NbHfC2 (P4/mmm, No. 123) by r2SCAN → average volume per atom 11.8 Å^3/atom
Si6CGe5 (P3m1, No. 156), (0001)-plane biaxial strain: -0.8% by PBE → average volume per atom 19.9 Å^3/atom
ReMo3 (P4/mmm, No. 123) by PET-OMat-S (machine-learned potential) → average volume per atom 15.6 Å^3/atom
AlSc2N3 (I-4m2, No. 119) by MACE-MPA-0 (machine-learned potential) (remark: doubtful: it relaxed to a cell whose proportions differ from the given one's by over 8%) → average volume per atom 13.1 Å^3/atom
Al2YN3 (P3m1, No. 156) by CHGNet 0.3.0+D3(BJ) (machine-learned potential) → average volume per atom 12.8 Å^3/atom
Ge2Sn9C (P3m1, No. 156) by PBEsol → average volume per atom 29.7 Å^3/atom
Si4C3Ge (Amm2, No. 38), -2% [001] uniaxial strain by r2SCAN → average volume per atom 12.5 Å^3/atom
Ni2PtCo3Fe2 (Pmmm, No. 47) by CHGNet 0.3.0 (machine-learned potential) → average volume per atom 11.6 Å^3/atom
hafnium germanate (P2/c, No. 13) by PBE (remark: doubtful) → average volume per atom 10.7 Å^3/atom; vs measured: HfGeO4 (I41/a): volume 10.34 Å³/atom (diffraction)
HfRhSn (P-62m) by PBEsol → average volume per atom 18.5 Å^3/atom
NbLi3S4 (P-43m, No. 215), (001)-plane biaxial strain: +1.5% by PBEsol → average volume per atom 27.9 Å^3/atom
alpha-quartz silicon dioxide (P3_221, No. 154) by PBEsol → average volume per atom 12.9 Å^3/atom; vs measured: volume 12.55 Å³/atom (diffraction)
zirconium(IV) selenide (P6_3/mmc, No. 194) by r²SCAN+D3(BJ) → average volume per atom 25.6 Å^3/atom
Sn7Ge3Pb2 (P3m1) by MACE-MPA-0 (machine-learned potential) → average volume per atom 33.6 Å^3/atom
TiWSeTe3 (P3m1, No. 156), pressurized to 1 GPa by LDA → average volume per atom 22.7 Å^3/atom
PtNi3 (Fm-3m, No. 225) by PBE → average volume per atom 12.3 Å^3/atom
W2VTa (Pmmm, No. 47) by WC → average volume per atom 15.6 Å^3/atom
B2 PdMg, +3% [001] uniaxial strain by r2SCAN → average volume per atom 15.6 Å^3/atom; vs measured: unstrained PdMg (Pm-3m): volume 15.19 Å³/atom (diffraction)
Ge2SeTe (P4/mmm), at 1 GPa by PBEsol → average volume per atom 23.2 Å^3/atom
InGa3Te4 (P3m1) by r²SCAN+D3(BJ) → average volume per atom 31.6 Å^3/atom
ordered InP0.25Sb0.75 (P3m1, No. 156), (0001)-plane biaxial strain: -0.8% by PET-OMAD-S (machine-learned potential) → average volume per atom 31.8 Å^3/atom
ReMoB2 (I4_1md, No. 109) by MACE-MPA-0 (machine-learned potential) → average volume per atom 10.2 Å^3/atom
Se (Pm-3m), started as Pm-3m by LDA → average volume per atom 21.3 Å^3/atom; vs measured: Se (P21/c): volume 30.13 Å³/atom (diffraction)
CoCdO2 (P-4m2, No. 115) by PBE (remark: not the ground state) → average volume per atom 13.9 Å^3/atom
calcium dichloride (Fm-3m, No. 225) by PET-MAD-S 1.6 (machine-learned potential) → average volume per atom 25.1 Å^3/atom; vs measured: CaCl2 (Pnnm): volume 28.09 Å³/atom (diffraction)
Al4Te2SeS (P31m) by PET-MAD-S 1.6+D3(BJ) (machine-learned potential) → average volume per atom 27.3 Å^3/atom
GeSiO4 (P1), P1 order with 25% unlike pairs by MACE-MPA-0 (machine-learned potential) (remark: doubtful) → average volume per atom 16.5 Å^3/atom
tungsten monophosphide (F-43m, No. 216) by PW91 → average volume per atom 20.0 Å^3/atom; vs measured: WP (Pnma): volume 14.39 Å³/atom (diffraction)
CuGe2Pb3O6 (P4mm, No. 99) by rev-vdW-DF2 → average volume per atom 16.9 Å^3/atom
GaInZn2O5 (P6_3/mmc, No. 194), (0001)-plane biaxial strain: +3% by PET-OMat-S (machine-learned potential) → average volume per atom 12.7 Å^3/atom
In3Sc2Y3N8 (Cm, No. 8), (010)-plane biaxial strain: +3% by r2SCAN → average volume per atom 13.7 Å^3/atom
VCuSSe (Pmm2, No. 25) by PBEsol → average volume per atom 19.5 Å^3/atom